Sc2Au2Cd3 (#166), under biaxial strain of -1.2% in the (0001) plane
functional: AM05
calculated bandgap energy: 0.00 eV

Mg6MnAs2 (P-62m), -0.75% uniaxial strain along [0001]
functional: HSE06
calculated bandgap energy: 0.00 eV

NbTiMoS6 (P3m1)
functional: GFN1-xTB (tight binding)
remark: doubtful: it relaxed to a cell whose proportions differ from the given one's by over 8%
average volume per atom: 16.7 Å³ per atom

Pb4Sn3Se2Te5 (#160), ε_biax = -2.25% in the (0001) plane, all other strains zero
functional: PET-OMat-S (machine-learned potential)
E_strained − E_unstrained: 8.857 meV per atom
average in-plane stress (σxx + σyy)/2 (tensile > 0): -2.024 GPa

Sc2SbSe (#166)
functional: r2SCAN+SOC
remark: doubtful: it includes the strain energy of another functional's geometry
formation energy per atom: -1.47 eV per atom

ScSb3Se4Te2, free-standing 2D crystal
functional: r2SCAN
remark: doubtful
conduction band minimum below the vacuum level: 4.76 eV

C6H12N2O4 (#2)
functional: LC-ωPBE
calculated bandgap energy: 10.46 eV

YPt2Ni (#123)
functional: LDA
near-Fermi-level density of states (DOS, window half-width ≈ 0.2 eV): 0.837 states/eV per atom
⟨vF⟩: 3.125 10⁵ m/s
spin polarization ratio near the Fermi energy: -11.96 %
max. atomic spin moment ms: 0.127 Bohr magnetons

alpha-Mg2C3
functional: HSE06
cell length a: 5.266 Å
b-axis length: 6.395 Å
cell parameter along the c axis: 3.717 Å
ρ: 2.246 g/cm3
mean nearest-neighbour (NN) spacing: 1.668 Å
min. Mg–1NN distance: 2.190 Å
experiment: a = 5.279 Å (powder X-ray diffraction, on the paper's own axes), density = 2.21 g/cm³ (X-ray density)

C5H10N2NiO8 (#2), pressurized to 4 GPa
functional: LDA
calculated bandgap energy: 0.85 eV

Rb2BaZn2S4 (#1)
functional: r2SCAN
me*: 0.33 m_0

Li4Hf2Se5S (#6)
functional: r2SCAN
lowest photon energy hν with α ≥ 10 μm⁻¹: 2.606 eV
optical reflectivity at a wavelength of 589 nm: 26.96 %
refractive index at 589 nm: 3.151
Im(ñ) at 589 nm: 0.157
refractive index at 193 nm: 2.202
Im(ñ) at 193 nm: 1.567

C4H5F3O3 (P-1), at 6 GPa
functional: r2SCAN+D3(BJ)
average volume per atom: 7.7 Å³ per atom

Co2Pt7 (#69)
functional: PBEsol+DMFT
largest paramagnetic-state d-shell local moment at long times: 1.583 Bohr magnetons
largest instantaneous d-shell moment m_inst: 1.918 Bohr magnetons
quasiparticle mass renormalization: 2.569

double perovskite Ba2MnWO6 (#225)
functional: PBEsol
remark: not the ground state
cell length a: 8.150 Å
ρ: 7.477 g/cm3
mean nearest-neighbour (NN) spacing: 2.144 Å
experiment: a = 8.187 Å (cubic double perovskite, 2 K, neutron powder diffraction)

Gd4BiSbN4 (#123)
functional: MACE-MPA-0 (machine-learned potential)
remark: doubtful: it relaxed to a cell whose proportions differ from the given one's by over 8%
softest optical mode frequency at q = 0 (negative if unstable): -50.37 cm^-1